Calculated properties

With optB88-vdW, we obtain for ordered Rb0.5K0.5Au (space group Fm-3m) (at 4 GPa) (remark: without LO-TO splitting) a highest optical phonon frequency at Γ of 158 cm-1.
Calculations on zinc-blende gallium nitride (+0.5% uniaxial strain along [111]) with Stillinger-Weber (force field) (remark: without LO-TO splitting) yield a highest optical phonon frequency at Γ of 865 cm-1. In the lab, unstrained GaN (F-43m) shows a highest zone-centre phonon of 552 cm⁻¹.
Calculations on KBiTi2O6 (space group P4/mmm) with PBE (remark: without LO-TO splitting) yield a highest optical phonon frequency at Γ of 712 cm-1.
Calculations on NaCl-type aluminum phosphide with optB88-vdW (remark: without LO-TO splitting) yield a highest optical phonon frequency at Γ of 191 cm-1. Experiment gives AlP (F-43m) a zone-centre TO phonon of 54.6 meV (300 K).
With MACE-MPA-0 (machine-learned potential), we obtain for CaCr2PAs (space group I4mm) (remark: doubtful: it relaxed to a cell whose proportions differ from the given one's by over 8%; without LO-TO splitting) a highest optical phonon frequency at Γ of 293 cm-1.
With PET-MAD-S 1.6 (machine-learned potential), we obtain for Hf2TiC3 (hafnium titanium carbide) (space group I4/mmm) (remark: without LO-TO splitting) a highest optical phonon frequency at Γ of 687 cm-1.
Calculations on L10 PtPd (+1.5% biaxial strain in the (001) plane) with PBE (remark: without LO-TO splitting) yield a highest optical phonon frequency at Γ of 199 cm-1.
With MACE-MPA-0+D3(BJ) (machine-learned potential), we obtain for KYInTaO6 (space group P4mm) (remark: without LO-TO splitting) a highest optical phonon frequency at Γ of 781 cm-1.